DFT results

formula & symmetry & case & functional & remark & result & measured \\
\hline
RuRh$_{2}$ & P$\bar{3}$m1 & neutral hydrogen interstitial defect ($\mathrm{H_{i}}$), 27-atom cell, Ru-rich & PET-MAD-S 1.6 (machine-learned potential) & - & energy of formation 0.25 eV & - \\
TiCu$_{2}$ & Cmcm & (010) surface, 6.8 Å film & DFT (PBEsol) & - & γ$_{surf}$ 1.88 J/m^2 & - \\
YInAl$_{2}$N$_{4}$ & I$\bar{4}$ & neutral vacancy on the indium sublattice (VIn), 40-atom cell & TM & - & net μ$_{spin}$ per cell 3 Bohr magnetons; max. atomic spin moment m$_{s}$ 0.395 Bohr magnetons & - \\
RhCoP & P4/nmm & - & PET-OMat-S (machine-learned potential) & - & bulk modulus 224 GPa & - \\
GdTl$_{9}$Te$_{6}$ & I4/m & zinc incorporated on the thallium sublattice (ZnTl) (9-fold site), 1 in 18 & DFT (PBEsol) & doubtful & substitution energy 0.90 eV & - \\
Ti$_{2}$In & Cmcm & gallium incorporated on the indium sublattice (GaIn), 1 in 12 & optPBE-vdW & doubtful: it includes the strain energy of another functional's geometry & substitution energy -0.52 eV & - \\
V$_{4}$Co$_{5}$Sb$_{5}$ & I$\bar{4}$ & neutral vacancy on the cobalt sublattice ($\mathrm{v_{Co}}$) (7-fold site), 28-atom cell, from the pure elements & r²SCAN+rVV10 & doubtful: it includes the strain energy of another functional's geometry & energy of formation 1.74 eV & - \\
Y$_{2}$Zn$_{6}$Ge$_{3}$ & P$\bar{6}$2m & (10$\bar{1}$0) surface, 12.9 Å film & DFT (PBEsol) & - & γ$_{surf}$ 1.18 J/m^2 & - \\
TaMoS$_{3}$Se & Cm & iodine incorporated on the sulfur sublattice (IS) (site 1 of 3), 1 in 18 & HSE12s & - & density of states N(E) averaged over approximately E$_{F}$ ± 0.4 eV 0.339 states/eV per atom & - \\
ZrTiSi & P4/nmm & (100) surface, 5.6 Å film & DFT (PBEsol) & - & work function φ 3.80 eV & - \\
marcasite FeS2 & Pnnm & - & DFT (PBEsol) & - & average volume per atom 13.1 Å³/atom & volume 13.61 Å³/atom (diffraction) \\
W$_{2}$GeSi$_{3}$ & P2$_{1}$/m & antimony incorporated on the germanium sublattice (SbGe), 1 in 4 & r²SCAN+D3(BJ)-ATM & - & density of states N(E) averaged over approximately E$_{F}$ ± 0.4 eV 0.166 states/eV per atom & - \\